Experiment gives GaAs (F-43m) a static permittivity of 13 (at 3 GHz). With HSE06+D3, we obtain for GaAs an ε_s of 12.2. Measurements on NaF (Fm-3m) find a static permittivity of 5.05. Calculations on rocksalt NaF with r2SCAN+D4 yield an ε_s of 4.6. In experiments on BaNd2CuO5 (P4/mbm), the static permittivity is 22.1 (ceramic, microwave frequency). With RPBE, we obtain for BaNd2CuO5 [P4/mbm] an ε_s of 31.7. Experimentally, HgIn2Te4 (I-42m) has a static permittivity of 11.06 (defect stannite, single crystal, in the basal plane, 300 K, infrared reflectivity). Calculations on defect stannite HgIn₂Te₄ with DFT-PBEsol yield an ε_s of 16.9. In experiments on NbO2 (I41/a), the static permittivity is 28 (low-temperature phase (distorted rutile), in the basal plane, 298 K, IR reflectance oscillator fit). With revPBE, we obtain for α-NbO₂ an ε_s of 36.0. Experimentally, Ca2ZnSi2O7 (P-421m) has a static permittivity of 11 (polycrystal, microwave measurement). Calculations on melilite-type Ca₂ZnSi₂O₇ with r2SCAN+D3 yield an ε_s of 10.3. In experiments on NiTiO3 (R-3), the static permittivity is 18 (ceramic). With DFT-PBE, we obtain for ilmenite NiTiO₃ an ε_s of 23.3. In experiments on ZnS (F-43m), the static permittivity is 8.3 (β). Calculations on zincblende ZnS [No. 216] with BLYP yield an ε_s of 10.1. Calculations on RbTiO(AsO₄) [No. 33] with r2SCAN+rVV10 yield an ε_s of 19.5. Calculations on cristobalite-type BPO4 [I-4] with r2SCANh yield an ε_s of 4.7. As measured, Dy3Ga5O12 (Ia-3d) has a static permittivity of 12.36 (two-terminal capacitance at 1 MHz). Calculations on Dy₃Ga₅O₁₂ garnet with RPBE yield an ε_s of 15.7. Experimentally, KI (Fm-3m) has a static permittivity of 5.1. Calculations on KI [No. 225] with r2SCANh yield an ε_s of 5.0. When CsF (Fm-3m) is measured, the static permittivity is 8.08 (NaCl structure, 300 K). With r2SCAN0, we obtain for NaCl-type CsF an ε_s of 8.1. When Sb2S3 (Pnma) is measured, the static permittivity is 15 (in the basal plane). Calculations on stibnite Sb2S3 [Pnma] with DFT-PBE yield an ε_s of 56.4. Experimentally, BaS (Fm-3m) has a static permittivity of 11.3. Calculations on B1 BaS with r2SCANh yield an ε_s of 12.7. Measurements on Li2MoO4 (R-3) find a static permittivity of 5.5 (ceramic, microwave frequency, sintered at 540 C). With revPBE+D3, we obtain for phenacite-type Li₂MoO₄ an ε_s of 5.4. As measured, Ag6Mo10O33 (P-1) has a static permittivity of 14 (ceramic, microwave frequency, sintered at 500 °C). With PBE0, we obtain for Ag₆Mo₁₀O₃₃ [No. 2] (remark: it relaxed far from the starting structure) an ε_s of 14.0. Calculations on BaZnP₂O₇ [No. 2] with DFT-HSE06 yield an ε_s of 9.1. Experiment gives InI (Cmcm) a static permittivity of 26 (orthorhombic, 298 K). With RPBE, we obtain for InI [No. 63] (remark: it relaxed far from the starting structure) an ε_s of 38.4. Measurements on Al2O3 (R-3c) find a static permittivity of 9.8 (α, corundum). Calculations on α-Al₂O₃ [No. 167] with r2SCAN+D3 yield an ε_s of 9.8. Measurements on ZnO (P63mc) find a static permittivity of 8.5 (wurtzite, 298 K). Calculations on ZnO with r2SCAN+rVV10 yield an ε_s of 8.9. As measured, K2Mo2O7 (P-1) has a static permittivity of 9.8 (ceramic, 298 K, microwave frequency, 94.1% dense, cold sintered at 120 C). Calculations on K₂Mo₂O₇ [No. 2] with revPBE (remark: it relaxed far from the starting structure) yield an ε_s of 11.0. In the lab, LiMgPO4 (Pnma) shows a static permittivity of 6.4 (ceramic, sintered at 950 °C). Calculations on LiMgPO₄ [No. 62] with DFT-PBEsol yield an ε_s of 7.5. With B3LYP, we obtain for HoFeO₃ [No. 62] an ε_s of 31.2.